DFT results

Q: What does GGA-PBEsol give for TiPt₂Al in P4/mmm?
A: The energy of formation is -0.98 eV/atom.

Task: estimate the PET-MAD-S 1.6 (machine-learned potential) result for Na2LaYSe4 in P2/m.
Answer: lowest optical phonon at the zone centre (negative if imaginary) 62.63 cm⁻¹

In the lab, TiNiO3 (R-3) shows a saturation moment per atom of 0.446 μB (in a saturating field, 1.5 K, pulsed-field magnetisation).
Q: What does MGGAC give for TiNiO₃ in R3c (remark: not the ground state)?
A: The net moment is 0.40 μB/atom.

When unstrained AlN (P63mc) is measured, the volume is 10.43 Å³/atom (diffraction).
Q: What does r²SCAN give for rock-salt aluminium nitride (-1.5% [001] uniaxial strain)?
A: The volume is 8.2 Å³/atom.

Task: estimate the LDA result for FeIr₂Rh in I4̄m2.
Answer: density of states within about 0.2 eV of the Fermi level 1.147 states/eV per atom, mean Fermi velocity 3.883 10⁵ m/s, spin polarisation near the Fermi level -6.57 %, largest spin moment on one atom 1.962 μB, magnetocrystalline anisotropy (positive for an easy axis) -1.517 meV/atom and magnetocrystalline anisotropy per volume (positive for an easy axis) -18.86 MJ/m³

Q: What does MACE-MPA-0 (machine-learned potential) give for cubic potassium manganese trichloride (-3% (111) biaxial strain)?
A: The volume is 24.8 Å³/atom.

Q: What does r2SCAN+D3(BJ) give for C₈H₈BrNO₂ in P2₁ (pressurized to 1 GPa) (remark: without LO-TO splitting)?
A: The top optical phonon is 3620 cm-1.

Experimentally, unstrained GeO2 (P42/mnm) has a volume of 9.22 Å³/atom (diffraction).
Q: What does r²SCAN give for rutile germanium oxide (+0.5% [100] uniaxial strain)?
A: The volume is 9.4 Å³/atom.